- russellite WBi2O6: AM05 cell parameter a 5.486 Å, lattice parameter b 16.656 Å, c-axis lattice parameter 5.513 Å; vs measured: a = 5.434, b = 16.432, c = 5.456 Å (296 K, diffraction, on the paper's own axes)
- rhombohedral Sb (R-3m): r²SCAN+D4 K_0 38 GPa; vs measured: bulk modulus 41.1 GPa (298 K)
- Cr3Si (Pm-3n): DFT (PBE) Cr spin moment 0.00 μ_B
- Ga2Ru (Fddd, #70): LAK formation energy from the elements -0.45 eV per atom; vs measured: formation enthalpy -123 kJ/mol (give or take 0.017, by direct synthesis calorimetry)
- 2H graphite (C): MS2 cell parameter a 2.454 Å, c-axis lattice parameter 7.185 Å; vs measured: a = 2.46, c = 6.69 Å (graphite, 293 K)
- LaSbS2Br2 (P21/c, #14): SCAN mean atomic volume 29.2 Å3/atom; vs measured: volume 28.48 Å³/atom (diffraction)
- pyrite-type ZnS2: DFT (PBEsol) mean atomic volume 17.0 Å3/atom
- FeBr2 (P-3m1, #164): r²SCAN0 mean atomic volume 26.9 Å3/atom; vs measured: volume 25.63 Å³/atom (293 K, diffraction)
- YAG (Y3Al5O12) (Ia-3d): r²SCAN+rVV10 (remark: the highest of several) ω_LO(q → 0) 862 cm-1
- Cd4As2Br3 (Pa-3, #205): DFT (PBE) mean atomic volume 30.1 Å3/atom; vs measured: volume 27.95 Å³/atom (150 K, diffraction)
- Zr2SnC MAX phase (P63/mmc): B3LYP mean atomic volume 18.5 Å3/atom
- rhombohedral SbI3: revPBE+D3 mean atomic volume 39.3 Å3/atom; vs measured: volume 42.20 Å³/atom (diffraction)